{"formula": "δ-WN", "sg": "P-6m2", "xc": "GGA-PBE", "volume [Å3/atom]": 10.3, "measured": "volume = 10.23 Å³/atom (diffraction)"}
{"formula": "ordered Al2Hf0.5Ti0.5O5", "sg": "Amm2", "xc": "MACE-MPA-0+D3(BJ) (machine-learned potential)", "volume [Å3/atom]": 10.7}
{"formula": "rock-salt LaTe", "xc": "GGA-PBEsol", "volume [Å3/atom]": 32.6, "measured": "volume = 33.32 Å³/atom (diffraction)"}
{"formula": "V3B4", "sg": "Immm", "case": "-0.8% biaxial strain in the (001) plane", "xc": "MACE-MPA-0 (machine-learned potential)", "volume [Å3/atom]": 8.5, "measured": "unstrained V3B4 (Immm): volume = 8.62 Å³/atom (295 K, diffraction)"}
{"formula": "YGaAl2N4", "sg": "C2/m", "case": "-1% uniaxial strain along [100]", "xc": "r²SCAN", "volume [Å3/atom]": 10.2}
{"formula": "Ru2GeSi", "sg": "P21", "case": "-1% biaxial strain in the (001) plane", "xc": "GGA-PBEsol", "volume [Å3/atom]": 13.4}
{"formula": "AsTaF8", "sg": "Cmmm", "case": "at 0.5 GPa", "xc": "PET-OMat-S+D3(BJ) (machine-learned potential)", "volume [Å3/atom]": 14.5}
{"formula": "Sr3Ti2SnO9", "sg": "P4/mmm", "case": "-2.4% uniaxial strain along [001]", "xc": "rigid-ion Morse (force field)", "volume [Å3/atom]": 12.4}
{"formula": "D8₈ Mn5Si3", "xc": "GGA-PBE", "volume [Å3/atom]": 12.4, "measured": "volume = 12.44 Å³/atom (diffraction)"}
{"formula": "Li2Sb2O3Te3", "sg": "R3", "xc": "GGA-PBEsol", "volume [Å3/atom]": 20.6}
{"formula": "ordered In0.125Al0.875", "sg": "P4/mmm", "xc": "optB86b-vdW", "volume [Å3/atom]": 17.7}
{"formula": "Zn2AsBr", "sg": "P2", "case": "-0.8% biaxial strain in the (001) plane", "xc": "PET-MAD-S 1.6+D3(BJ) (machine-learned potential)", "volume [Å3/atom]": 22.4}
{"formula": "MnNiP2", "sg": "P-3m1", "xc": "PET-OMat-S (machine-learned potential)", "volume [Å3/atom]": 12.6}
{"formula": "CaMnTe2", "sg": "C2/m", "xc": "GGA-PBE", "volume [Å3/atom]": 28.5}
{"formula": "ordered In0.5Ga0.5P0.5As0.5", "sg": "R3m", "xc": "GGA-PBEsol", "volume [Å3/atom]": 24.0}
{"formula": "cubic NaTaO3", "case": "at 4 GPa", "xc": "DFT-LDA", "volume [Å3/atom]": 11.9, "measured": "NaTaO3 (Pm-3m) at ambient pressure: volume = 12.15 Å³/atom (diffraction)"}
{"formula": "CeNi5", "sg": "P6/mmm", "case": "at 12 GPa, started as Cccm", "xc": "MACE-MPA-0 (machine-learned potential)", "volume [Å3/atom]": 12.9, "measured": "CeNi5 (P6/mmm) at ambient pressure: volume = 13.72 Å³/atom (diffraction)"}
{"formula": "ordered PtS0.75Se1.25", "sg": "P3m1", "case": "-1.6% biaxial strain in the (0001) plane", "xc": "PBE+D3(BJ)", "volume [Å3/atom]": 18.6}
{"formula": "KHS", "sg": "P2_1/m", "xc": "PBEsol+D3", "volume [Å3/atom]": 21.7}
{"formula": "ordered Cd0.5Zn0.5S0.5Se0.5", "sg": "P3m1", "xc": "PET-OMAD-S (machine-learned potential)", "volume [Å3/atom]": 23.5}
{"formula": "MnFe5Ni6", "sg": "P4/mmm", "case": "-3% biaxial strain in the (001) plane", "xc": "MACE-MPA-0 (machine-learned potential)", "volume [Å3/atom]": 11.0}
{"formula": "Hf2SiN4", "sg": "Fd-3m", "xc": "r²SCAN", "volume [Å3/atom]": 11.5}
{"formula": "B2 MgAu", "sg": "Pm-3m", "xc": "BLYP", "volume [Å3/atom]": 18.6, "measured": "volume = 17.48 Å³/atom (diffraction)"}
{"formula": "ThCr2B6", "sg": "Immm", "case": "-2% uniaxial strain along [001]", "xc": "SevenNet-l3i5 (machine-learned potential)", "volume [Å3/atom]": 9.4, "measured": "unstrained ThCr2B6 (Immm): volume = 9.67 Å³/atom (diffraction)"}
{"formula": "Li3Cd", "sg": "Fm-3m", "xc": "SCAN", "volume [Å3/atom]": 17.8}
{"formula": "Sr3ZrTi2O9", "sg": "P4/mmm", "xc": "GGA-PBE", "volume [Å3/atom]": 13.1}
{"formula": "ordered Ta0.5Nb0.5N", "sg": "Pmm2", "case": "at 6 GPa", "xc": "MACE-MPA-0 (machine-learned potential)", "volume [Å3/atom]": 10.8}
{"formula": "Sn3SSeTe", "sg": "P3m1", "xc": "MACE-MPA-0 (machine-learned potential)", "volume [Å3/atom]": 28.4}
{"formula": "YCo6Ge6", "sg": "P6/mmm", "xc": "DFT-LDA", "volume [Å3/atom]": 12.7}
{"formula": "ZrPtSi", "sg": "F-43m", "xc": "rVV10", "volume [Å3/atom]": 19.6, "measured": "ZrPtSi (Pnma): volume = 16.17 Å³/atom (295 K, diffraction)"}
{"formula": "ordered InP0.875As0.125", "sg": "Fmm2", "xc": "GGA-PBEsol", "volume [Å3/atom]": 25.8}
{"formula": "h-MgO", "sg": "P63/mmc", "xc": "AM05", "volume [Å3/atom]": 11.4, "measured": "MgO (Fm-3m): volume = 9.34 Å³/atom (296 K, diffraction)"}